HfGe2Si3N8 [Cm, No. 8]
functional: DFT-PBE
calculated band gap: 1.58 eV

PtAgCu2 [R-3m]
functional: DFT-PBE
calculated band gap: 0.00 eV

FeAsCl [Pmn21, No. 31], at 2.5 GPa
functional: GW (G0W0 from PBE)
calculated band gap: 0.40 eV

Cs2HgCl4 (cesium tetrachloromercurate) [P21, No. 4]
functional: HSE06@PBE
calculated band gap: 4.36 eV

CoFe [P-6m2, No. 187], +2% [0001] uniaxial strain, lateral dimensions fixed
functional: DFT-PBEsol
remark: doubtful
calculated band gap: 0.00 eV
measured: unstrained CoFe (phase not stated): band gap 0 eV (metallic, no gap)

rock-salt SrTe [Fm-3m], -1% uniaxial strain along [111]
functional: GW (G0W0 from PBE)
calculated band gap: 2.85 eV
measured: unstrained SrTe (Fm-3m): smallest direct gap 3.6 eV (optical spectroscopy)

CoTi2O4 [Fd-3m, No. 227]
functional: DFT-r2SCAN
calculated band gap: 0.00 eV

YAlN2 [P4/mmm], on the lattice of ScAlN2
functional: HSEsol
remark: doubtful: the step to a band edge, which was taken from another method's bands, may not hold here
calculated band gap: 1.25 eV

Pb3Se2Te [C2/m, No. 12], ordered variant in Immm
functional: DFT-HSE06
calculated band gap: 0.86 eV

periclase (magnesium oxide), at 3 GPa
functional: PBE0@PBE
calculated band gap: 7.50 eV
measured: MgO (rocksalt, Fm-3m) at ambient pressure: band gap 7.77 eV (300 K)

TiIrBr6 [C2/c, No. 15]
functional: DFT-PBEsol
calculated band gap: 0.00 eV

MnPO3, 2D slab
functional: DFT-PBEsol
remark: not the ground state
calculated band gap: 1.33 eV